DFT results

- RbCoC4O4 (C2/c): r²SCAN shear modulus 3.9 GPa, Young's modulus 10.3 GPa, Poisson ratio 0.34, density 2.24 g/cm³, hydrostatic bulk modulus 10.3 GPa, universal anisotropy index 1.0
- Ba3Si6O9N4 (P3): r²SCAN shear modulus 57.3 GPa, Young's modulus 143 GPa, Poisson ratio 0.25, density 4.18 g/cm³, hydrostatic bulk modulus 90.2 GPa, universal anisotropy index 0.68
- bismuth sulfide Bi<sub>8</sub>S<sub>9</sub> (R-3m): r²SCAN+rVV10 shear modulus 18.3 GPa, Young's modulus 46.7 GPa, Poisson ratio 0.28, density 7.03 g/cm³, hydrostatic bulk modulus 29.1 GPa, universal anisotropy index 2.1
- Sr6ScAl(BO3)6 (R-3): r²SCAN shear modulus 55.0 GPa, Young's modulus 139 GPa, Poisson ratio 0.27, density 4.19 g/cm³, hydrostatic bulk modulus 97.4 GPa, universal anisotropy index 0.32
- yttrium cobalt telluride Y<sub>12</sub>Co<sub>6</sub>Te (Im-3): r²SCAN shear modulus 26.7 GPa, Young's modulus 68.4 GPa, Poisson ratio 0.28, density 5.54 g/cm³, hydrostatic bulk modulus 52.2 GPa, universal anisotropy index 0.02
- intermetallic LaNi<sub>2</sub>Al (R-3m): r²SCAN shear modulus 31.6 GPa, Young's modulus 84.7 GPa, Poisson ratio 0.34, density 6.38 g/cm³, hydrostatic bulk modulus 86.9 GPa, universal anisotropy index 1.7
- V<sub>5</sub>Si<sub>3</sub>N (P6<sub>3</sub>/mcm): r²SCAN shear modulus 140 GPa, Young's modulus 346 GPa, Poisson ratio 0.23, density 5.52 g/cm³, hydrostatic bulk modulus 215 GPa, universal anisotropy index 0.03
- Mg2Si (P-62m): r²SCAN shear modulus 37.7 GPa, Young's modulus 93.8 GPa, Poisson ratio 0.25, density 2.18 g/cm³, hydrostatic bulk modulus 61.3 GPa, universal anisotropy index 0.16 [lab value: Mg2Si (Fm-3m): shear modulus 47.6 GPa (Voigt average from measured stiffnesses), Poisson's ratio 0.18, density 1.98 g/cm³ (300 K), bulk modulus 55 GPa; Mg2Si (antifluorite, Fm-3m): Young's modulus 120 GPa]
- strontium tin sulfide Sr<sub>3</sub>SnS<sub>4</sub> (I4/mmm): r²SCAN+rVV10 shear modulus 32.6 GPa, Young's modulus 81.9 GPa, Poisson ratio 0.26, density 3.99 g/cm³, hydrostatic bulk modulus 55.8 GPa, universal anisotropy index 1.1
- intermetallic ZrCoPtIn (F-43m): r²SCAN shear modulus 63.1 GPa, Young's modulus 167 GPa, Poisson ratio 0.33, density 11.2 g/cm³, hydrostatic bulk modulus 161 GPa, universal anisotropy index 1.4
- SiBiP (Cc): r²SCAN+rVV10 shear modulus 19.2 GPa, Young's modulus 50.1 GPa, Poisson ratio 0.30, density 5.97 g/cm³, hydrostatic bulk modulus 34.9 GPa, universal anisotropy index 14
- intermetallic Nb<sub>6</sub>MoIr (Amm2): r²SCAN shear modulus 78.1 GPa, Young's modulus 209 GPa, Poisson ratio 0.34, density 10.3 g/cm³, hydrostatic bulk modulus 215 GPa, universal anisotropy index 0.50
- intermetallic HfTaCr (Imma): r²SCAN shear modulus 49.4 GPa, Young's modulus 131 GPa, Poisson ratio 0.33, density 12.8 g/cm³, hydrostatic bulk modulus 126 GPa, universal anisotropy index 0.36
- intermetallic Zr<sub>3</sub>Cr<sub>2</sub>Mn<sub>7</sub> (R-3m): r²SCAN shear modulus 73.0 GPa, Young's modulus 169 GPa, Poisson ratio 0.16, density 6.56 g/cm³, hydrostatic bulk modulus 81.8 GPa, universal anisotropy index 0.17
- Zr<sub>6</sub>CN<sub>5</sub> (C2/m): r²SCAN shear modulus 163 GPa, Young's modulus 403 GPa, Poisson ratio 0.24, density 7.12 g/cm³, hydrostatic bulk modulus 255 GPa, universal anisotropy index 0.18
- tantalum nitride Ta<sub>5</sub>N<sub>6</sub> (P6<sub>3</sub>/mcm): r²SCAN shear modulus 178 GPa, Young's modulus 449 GPa, Poisson ratio 0.26, density 13.5 g/cm³, hydrostatic bulk modulus 309 GPa, universal anisotropy index 0.01 [lab value: bulk modulus 287 GPa (powder, synchrotron XRD in a diamond anvil cell to 41 GPa)]
- intermetallic FeNiPt<sub>2</sub> (P4/mmm): r²SCAN shear modulus 104 GPa, Young's modulus 272 GPa, Poisson ratio 0.30, density 15.5 g/cm³, hydrostatic bulk modulus 232 GPa, universal anisotropy index 0.45 [lab value: density 15.39 g/cm³ (ferronickelplatinum)]
- manganese cobalt rhodium arsenide Mn<sub>3</sub>Co<sub>2</sub>RhAs<sub>3</sub> (Amm2): r²SCAN shear modulus 63.9 GPa, Young's modulus 162 GPa, Poisson ratio 0.27, density 8.14 g/cm³, hydrostatic bulk modulus 116 GPa, universal anisotropy index 0.04
- YMgGaSn (Pmmm): r²SCAN shear modulus 36.6 GPa, Young's modulus 91.5 GPa, Poisson ratio 0.25, density 5.59 g/cm³, hydrostatic bulk modulus 60.5 GPa, universal anisotropy index 0.15
- yttrium scandium antimonide Y<sub>3</sub>ScSb<sub>2</sub> (Immm): r²SCAN+rVV10 shear modulus 39.9 GPa, Young's modulus 99.7 GPa, Poisson ratio 0.25, density 5.73 g/cm³, hydrostatic bulk modulus 66.0 GPa, universal anisotropy index 0.42
- lithium platinum antimonide Li<sub>2</sub>PtSb (F-43m): r²SCAN shear modulus 34.0 GPa, Young's modulus 90.4 GPa, Poisson ratio 0.33, density 8.75 g/cm³, hydrostatic bulk modulus 88.9 GPa, universal anisotropy index 3.8
- intermetallic NiIrCuGa (F-43m): r²SCAN shear modulus 60.9 GPa, Young's modulus 167 GPa, Poisson ratio 0.37, density 12.8 g/cm³, hydrostatic bulk modulus 219 GPa, universal anisotropy index 3.9
- magnesium rhodium arsenide Mg<sub>2</sub>Rh<sub>3</sub>As (R-3m): r²SCAN shear modulus 64.2 GPa, Young's modulus 169 GPa, Poisson ratio 0.32, density 7.58 g/cm³, hydrostatic bulk modulus 152 GPa, universal anisotropy index 0.47
- C₁₄H₂₈CoNa₂O₂₀ (P1̄): r²SCAN+U+rVV10 shear modulus 13.4 GPa, Young's modulus 34.9 GPa, Poisson ratio 0.30, density 1.85 g/cm³, hydrostatic bulk modulus 24.8 GPa, universal anisotropy index 2.1
- barium gadolinium cobalt oxide BaGdCo<sub>2</sub>O<sub>5</sub> (P4/mmm): r²SCAN+U shear modulus 67.2 GPa, Young's modulus 174 GPa, Poisson ratio 0.29, density 7.11 g/cm³, hydrostatic bulk modulus 136 GPa, universal anisotropy index 0.83
- monoclinic zinc tungstate: r²SCAN shear modulus 55.3 GPa, Young's modulus 149 GPa, Poisson ratio 0.35, density 7.91 g/cm³, hydrostatic bulk modulus 158 GPa, universal anisotropy index 0.97 [lab value: density 7.872 g/cm³ (sanmartinite, X-ray density), bulk modulus 153 GPa (ultrasonic velocities)]
- intermetallic Zr<sub>2</sub>Mn<sub>3</sub>Al (P6<sub>3</sub>/mmc): r²SCAN shear modulus 78.7 GPa, Young's modulus 183 GPa, Poisson ratio 0.16, density 6.13 g/cm³, hydrostatic bulk modulus 89.8 GPa, universal anisotropy index 0.04
- niobium cobalt aluminum antimonide Nb<sub>2</sub>Co<sub>2</sub>AlSb (I-42d): r²SCAN shear modulus 95.3 GPa, Young's modulus 242 GPa, Poisson ratio 0.27, density 7.59 g/cm³, hydrostatic bulk modulus 173 GPa, universal anisotropy index 0.09
- Y6AuTe3Se2 (C2/m): r²SCAN+rVV10 shear modulus 39.7 GPa, Young's modulus 99.3 GPa, Poisson ratio 0.25, density 6.53 g/cm³, hydrostatic bulk modulus 66.0 GPa, universal anisotropy index 1.1
- HfNb3Al2C2 (P3m1): r²SCAN shear modulus 121 GPa, Young's modulus 294 GPa, Poisson ratio 0.22, density 7.42 g/cm³, hydrostatic bulk modulus 175 GPa, universal anisotropy index 0.09
- intermetallic SrLaAu<sub>3</sub> (Cmcm): r²SCAN shear modulus 19.7 GPa, Young's modulus 53.3 GPa, Poisson ratio 0.35, density 10.1 g/cm³, hydrostatic bulk modulus 58.0 GPa, universal anisotropy index 0.85
- intermetallic MnPd<sub>6</sub>In (P4/mmm): r²SCAN shear modulus 46.7 GPa, Young's modulus 128 GPa, Poisson ratio 0.37, density 10.9 g/cm³, hydrostatic bulk modulus 162 GPa, universal anisotropy index 1.8